{"formula": "pyrochlore lanthanum zirconate", "xc": "revPBE", "atomic volume [Å^3/atom]": 14.8, "measured": "volume 14.26 Å³/atom (diffraction)"}
{"formula": "cubic nickel disulfide", "xc": "r²SCAN+D3", "atomic volume [Å^3/atom]": 15.1, "measured": "volume 15.32 Å³/atom (295 K, diffraction)"}
{"formula": "FeB-type titanium monosilicide", "sg": "Pnma", "xc": "revPBE+D3", "atomic volume [Å^3/atom]": 14.0}
{"formula": "alpha-tin selenide", "sg": "Pnma", "xc": "AM05", "atomic volume [Å^3/atom]": 26.3, "measured": "SnSe (Fm-3m): volume 27.27 Å³/atom (diffraction)"}
{"formula": "double perovskite barium yttrium tantalate", "sg": "Fm-3m", "xc": "HSE06+D3", "atomic volume [Å^3/atom]": 14.7}
{"formula": "epsilon-Cu3Sn", "sg": "Cmcm", "xc": "LAK", "atomic volume [Å^3/atom]": 15.0, "measured": "volume 14.29 Å³/atom (293 K, diffraction)"}
{"formula": "HoPt3", "sg": "Pm-3m", "xc": "DFT (r2SCAN)", "atomic volume [Å^3/atom]": 16.9, "measured": "volume 16.71 Å³/atom (diffraction)"}
{"formula": "D024 Pd3Ti", "xc": "MACE-MPA-0 (a learned potential that was trained on PBE), at its own relaxed structure and not DFT's", "atomic volume [Å^3/atom]": 15.2, "measured": "Pd3Ti (Pm-3m): volume 13.94 Å³/atom (diffraction)"}
{"formula": "NiCO3 (nickel carbonate)", "sg": "R-3c", "xc": "optB86b-vdW", "atomic volume [Å^3/atom]": 8.9, "measured": "volume 8.98 Å³/atom (diffraction)"}
{"formula": "Na2Zn3Se4O12", "sg": "C2/c", "xc": "DFT-PBEsol", "atomic volume [Å^3/atom]": 14.2, "measured": "volume 14.16 Å³/atom (293 K, diffraction)"}
{"formula": "thiospinel manganese thiochromite", "xc": "vdW-DF3-opt2", "atomic volume [Å^3/atom]": 17.6, "measured": "volume 18.45 Å³/atom (diffraction)"}
{"formula": "cubic calcium titanate", "xc": "rVV10", "atomic volume [Å^3/atom]": 11.8, "measured": "CaTiO3 (Pnma): volume 11.18 Å³/atom (diffraction)"}
{"formula": "FeSi-type osmium monosilicide", "sg": "P213", "xc": "hybrid DFT (HSE06)", "atomic volume [Å^3/atom]": 13.3, "measured": "volume 13.22 Å³/atom (diffraction)"}
{"formula": "Cs2AgBiCl6 double perovskite", "sg": "Fm-3m", "xc": "RPBE", "atomic volume [Å^3/atom]": 35.8, "measured": "volume 31.43 Å³/atom (293 K, diffraction)"}
{"formula": "β-K2SO4-type thallium selenate", "xc": "BEEF-vdW", "remark": "it relaxed far from the starting structure", "atomic volume [Å^3/atom]": 21.6, "measured": "volume 18.84 Å³/atom (291 K, diffraction)"}
{"formula": "delta-molybdenum mononitride", "sg": "P63mc", "xc": "OFR2", "atomic volume [Å^3/atom]": 10.0, "measured": "volume 10.01 Å³/atom (diffraction)"}
{"formula": "MgCs2Ge3Se8", "sg": "P212121", "xc": "r²SCAN+rVV10", "atomic volume [Å^3/atom]": 30.8, "measured": "volume 30.95 Å³/atom (293 K, diffraction)"}
{"formula": "B2 CoAl", "sg": "Pm-3m", "xc": "r²SCAN+D3", "atomic volume [Å^3/atom]": 11.2}
{"formula": "EuPO4 (europium phosphate)", "sg": "P21/c", "xc": "RPBE", "atomic volume [Å^3/atom]": 13.0, "measured": "volume 11.57 Å³/atom (diffraction)"}
{"formula": "skutterudite Fe4CeP12", "xc": "HSEsol", "atomic volume [Å^3/atom]": 13.2}
{"formula": "RhSi (rhodium silicide)", "sg": "P21/c", "xc": "vdW-DF3-opt2", "atomic volume [Å^3/atom]": 13.3, "measured": "volume 13.04 Å³/atom (diffraction)"}
{"formula": "reedmergnerite (NaSi3BO8)", "xc": "LAK", "atomic volume [Å^3/atom]": 11.2, "measured": "volume 11.33 Å³/atom (diffraction)"}
{"formula": "Th2S3 (thorium sesquisulfide)", "sg": "Pnma", "xc": "AM05", "atomic volume [Å^3/atom]": 22.4, "measured": "volume 23.61 Å³/atom (diffraction)"}
{"formula": "α-Cs3Sb2Cl9", "sg": "P321", "xc": "hybrid DFT (HSE06)", "atomic volume [Å^3/atom]": 35.5, "measured": "volume 33.68 Å³/atom (diffraction)"}